{"compound": "CuB₂P₅", "space_group": "I-42m", "method": "r2SCAN meta-GGA", "enthalpy of formation [eV atom⁻¹]": -0.14}
{"compound": "LuHfPt2Sn2", "space_group": "I-42d", "method": "r2SCAN meta-GGA", "enthalpy of formation [eV atom⁻¹]": -1.09}
{"compound": "Si₂P₂Se", "space_group": "Imm2", "method": "r²SCANh", "enthalpy of formation [eV atom⁻¹]": -0.26}
{"compound": "BaMgCd₄P₄", "space_group": "P-3m1", "method": "r2SCAN meta-GGA", "enthalpy of formation [eV atom⁻¹]": -0.52}
{"compound": "Ca2Ti3O8", "space_group": "C2/m", "method": "PBE0", "enthalpy of formation [eV atom⁻¹]": -3.29}
{"compound": "monoclinic La₂CoMnO₆", "method": "r²SCAN+U", "enthalpy of formation [eV atom⁻¹]": -2.85}
{"compound": "BaGeO(TeO3)2", "space_group": "C2", "method": "r²SCAN+rVV10", "enthalpy of formation [eV atom⁻¹]": -1.76}
{"compound": "Ga₄OSe₅", "space_group": "P3m1", "method": "r2SCAN meta-GGA", "enthalpy of formation [eV atom⁻¹]": -0.84}
{"compound": "Sr₂LuS₃", "space_group": "P-3m1", "method": "r2SCAN meta-GGA", "enthalpy of formation [eV atom⁻¹]": -2.30}
{"compound": "Ba2BiCdO6", "space_group": "Fm-3m", "method": "r²SCAN+rVV10", "enthalpy of formation [eV atom⁻¹]": -1.91}
{"compound": "Ti3B2C2", "space_group": "R-3m", "method": "DFT (PBEsol)", "enthalpy of formation [eV atom⁻¹]": -1.00}
{"compound": "Li₂Ti₃Pd₂AuInAl₂", "space_group": "Imm2", "method": "B3LYP", "enthalpy of formation [eV atom⁻¹]": -0.62}
{"compound": "Y₂Ir₃Ge₅", "space_group": "P4/mnc", "method": "r2SCAN meta-GGA", "enthalpy of formation [eV atom⁻¹]": -0.65}
{"compound": "Ga₄Te₅", "space_group": "R32", "method": "r²SCAN+rVV10", "enthalpy of formation [eV atom⁻¹]": -0.33}
{"compound": "InSbS₃", "space_group": "Pnma", "method": "r²SCAN+rVV10", "enthalpy of formation [eV atom⁻¹]": -0.56}
{"compound": "Hf₈C₂O", "space_group": "C2/m", "method": "r2SCAN meta-GGA", "enthalpy of formation [eV atom⁻¹]": -0.88}
{"compound": "Cu3TaTe2Se2", "space_group": "Cmm2", "method": "HSE06 hybrid DFT", "enthalpy of formation [eV atom⁻¹]": -0.53}
{"compound": "Ba4InSnSb2O12", "space_group": "R-3m", "method": "DFT (PBEsol)", "enthalpy of formation [eV atom⁻¹]": -2.21}
{"compound": "CaMg₂Bi₂", "space_group": "P-3m1", "method": "r²SCAN+rVV10", "enthalpy of formation [eV atom⁻¹]": -0.70}
{"compound": "ThAsH", "space_group": "P6₃/mmc", "method": "r2SCAN meta-GGA", "enthalpy of formation [eV atom⁻¹]": -1.30}
{"compound": "Mg₃Zr₄NbN₈", "space_group": "R-3m", "method": "r2SCAN meta-GGA", "enthalpy of formation [eV atom⁻¹]": -1.59}
{"compound": "Ag₂Mo₃O₉", "space_group": "P-3m1", "method": "r2SCAN meta-GGA", "enthalpy of formation [eV atom⁻¹]": -1.68}
{"compound": "ScWN₃", "space_group": "R3c", "method": "r2SCAN meta-GGA", "enthalpy of formation [eV atom⁻¹]": -1.10}
{"compound": "Bi₄GeO₇Te", "space_group": "Pmc2₁", "method": "r2SCAN meta-GGA", "enthalpy of formation [eV atom⁻¹]": -1.30}
{"compound": "Cs₂Tl₈Al₁₀HfGe₉O₄₀", "space_group": "P1", "method": "HSE06 hybrid DFT", "enthalpy of formation [eV atom⁻¹]": -2.16}
{"compound": "Rb4Re2O9", "space_group": "P1", "method": "r2SCAN meta-GGA", "enthalpy of formation [eV atom⁻¹]": -1.98}
{"compound": "Li₂CuVSe₄", "space_group": "P-42m", "method": "r2SCAN meta-GGA", "enthalpy of formation [eV atom⁻¹]": -0.94}
{"compound": "HfOCl2", "space_group": "Immm", "method": "r²SCAN+rVV10", "enthalpy of formation [eV atom⁻¹]": -2.63}
{"compound": "KCdAs", "space_group": "P63/mmc", "method": "r²SCAN+rVV10", "enthalpy of formation [eV atom⁻¹]": -0.52}
{"compound": "AlCl₃", "space_group": "R-3c", "experiment": "AlCl3 (C2/m): formation enthalpy = -704.3 kJ/mol, or -1.825 eV/atom (298.15 K, evaluated thermochemical table)", "method": "r2SCAN meta-GGA", "enthalpy of formation [eV atom⁻¹]": -1.64}
{"compound": "Al₂CTe", "space_group": "Pna2₁", "method": "HSEsol", "enthalpy of formation [eV atom⁻¹]": -0.29}
{"compound": "CdMn₇In₁₆O₃₂", "space_group": "C2", "method": "r²SCAN+U", "enthalpy of formation [eV atom⁻¹]": -1.89}